trigonal K$_{2}$PtC$_{2}$ (11$\bar{2}$0) [P$\bar{3}$m1], 5.1 Å thick by r²SCAN -> theoretical band gap 0.84 eV
C [Fd-3m], (111) surface, 12.3 Å film, hydrogen-capped by PBE+D2 -> theoretical band gap 2.71 eV; vs measured: bulk C (diamond II, Fd-3m): band gap 5.47 eV
In2GaSb2As [Cm], (010) surface, 4.5 Å film by r2SCAN+D4 -> theoretical band gap 1.41 eV
rhombohedral GaAl$_{3}$O$_{6}$ [R3] by GGA-PBEsol -> theoretical band gap 4.77 eV; vs measured: GaAl3O6 (alloy, R-3c): band gap 7.88 eV (film, XPS energy-loss onset)